{"formula": "CrAsSe", "sg": "P213", "case": "neutral Cr vacancy, 24-atom cell, from the pure elements", "xc": "SevenNet-l3i5 (machine-learned potential)", "defect formation enthalpy ΔHf [eV]": 2.09}
{"formula": "(110)-oriented Zn5La4Ca surface", "sg": "P4/mmm, #123", "case": "film thickness 5.2 Å", "xc": "PET-MAD-S 1.6 (machine-learned potential)", "specific surface energy [J m⁻²]": 0.81}
{"formula": "Sn3CuAu4", "sg": "P-6m2, #187", "case": "neutral Cu antisite on the Sn site (site 2 of 2), 32 atoms per supercell", "xc": "GGA-PBEsol", "electronic DOS in a window of about ±0.4 eV centered on the Fermi energy [states/eV per atom]": 0.411}
{"formula": "(110)-oriented CoIr3Si2 surface", "sg": "Pmc21, #26", "case": "film thickness 3.5 Å", "xc": "GGA-PBEsol", "magnetic moment per atom [μB per atom]": 0.36}
{"formula": "YNbSi", "sg": "I4/mmm", "case": "(100) surface, 7.9 Å film", "xc": "r²SCAN", "mean distance to the closest neighbouring atom [Å]": 2.747, "extent of the slab's atomic coordinates along the surface normal [Å]": 6.027, "closest atom–atom distance [Å]": 2.637}
{"formula": "ZrHfS2Se2", "sg": "Pm, #6", "case": "atomically thin sheet, 2 ML", "xc": "rVV10", "remark": "doubtful", "effective mass of electrons [m0]": 0.47}
{"formula": "(0001)-oriented Ni3PtCo3 surface", "sg": "P63/m, #176", "case": "film thickness 6.1 Å", "xc": "MACE-MPA-0 (machine-learned potential)", "specific surface energy [J m⁻²]": 1.92}
{"formula": "(001)-oriented Ni4CaSi2 surface", "sg": "P42/mnm, #136", "case": "film thickness 3.6 Å", "xc": "MACE-MPA-0 (machine-learned potential)", "specific surface energy [J m⁻²]": 1.64}
{"formula": "(10-10)-oriented Al5Co surface", "sg": "P-3m1, #164", "case": "film thickness 12.1 Å", "xc": "HISS", "calculated band gap [eV]": 0.00}
{"formula": "TiWSiGe3", "sg": "C2, #5", "xc": "GGA-PBEsol", "calculated band gap [eV]": 0.00}
{"formula": "In5AgS4Se4", "sg": "P-42m, #111", "case": "neutral Cu interstitial, 28-atom cell, μi = μi(pure element)", "xc": "AM05", "remark": "doubtful: it includes the strain energy of another functional's geometry", "defect formation enthalpy ΔHf [eV]": 0.36}
{"formula": "(11-20)-oriented YSr2SbO6 surface", "sg": "R-3, #148", "case": "film thickness 8.8 Å", "xc": "r2SCAN+D3(BJ)-ATM", "specific surface energy [J m⁻²]": 1.45}
{"formula": "Li2B2S5", "sg": "Cmcm, #63", "xc": "HSE06", "a [Å]": 15.91, "lattice constant b [Å]": 6.553, "c lattice constant [Å]": 6.944, "lab value": "a = 15.864, b = 6.433, c = 6.862 Å (diffraction, on the paper's own axes)"}
{"formula": "BaMg2Ag2Ga2", "sg": "R-3m", "case": "(10-11) surface, 3.9 Å film", "xc": "r2SCAN+SOC", "E_vac − EF [eV]": 3.55}
{"formula": "GaTl2Cs3O6", "sg": "C2/m, #12", "xc": "r²SCAN", "effective mass of electrons [m0]": 0.31}
{"formula": "BiYO2F2", "sg": "P-4m2, #115", "case": "neutral Y antisite on the Bi site, 24-atom cell, μi = μi(pure element)", "xc": "GGA-PBEsol", "defect formation enthalpy ΔHf [eV]": -6.42}
{"formula": "AlMn2B2 MAB phase", "sg": "Cmmm, #65", "xc": "r²SCAN", "a [Å]": 2.867, "lattice constant b [Å]": 11.05, "c lattice constant [Å]": 2.813, "lab value": "a = 2.922, b = 11.072, c = 2.897 Å (powder XRD, on the paper's own axes)"}
{"formula": "AlGaAsSb", "sg": "Pmm2, #25", "case": "neutral vacant Ga site (site 1 of 3), 24-atom cell, μi = μi(pure element)", "xc": "GGA-PBEsol", "defect formation enthalpy ΔHf [eV]": 0.86}
{"formula": "Ba4SbI5", "sg": "C2/m, #12", "xc": "HSE06", "E_f [eV/atom]": -1.92}
{"formula": "Sr2GeO4", "sg": "Fddd, #70", "case": "Si incorporated on the Ge sublattice, 1 out of 4", "xc": "GGA-PBEsol", "calculated maximum gap around the Fermi energy [eV]": 3.565, "calculated energy of the lowest unoccupied state relative to the highest occupied state [eV]": 3.565}
{"formula": "Hg2Cd2MgS5", "sg": "Imm2, #44", "xc": "r²SCAN", "directionally averaged hole effective mass (harmonic mean) [m0]": 0.362}
{"formula": "Fe2RbTe3", "sg": "Cmcm, #63", "xc": "HSE06", "highest spin magnetic moment among all atomic sites [μ_B]": 3.231}
{"formula": "(010)-oriented Si2CGe surface", "sg": "Cm, #8", "case": "film thickness 10.0 Å", "xc": "r2SCAN+rVV10", "ionization potential (IP) [eV]": 4.88}
{"formula": "(110)-oriented BiCuBa surface", "sg": "I41md, #109", "case": "film thickness 8.3 Å", "xc": "LDA", "remark": "doubtful: it includes the strain energy of another functional's geometry", "specific surface energy [J m⁻²]": 0.74}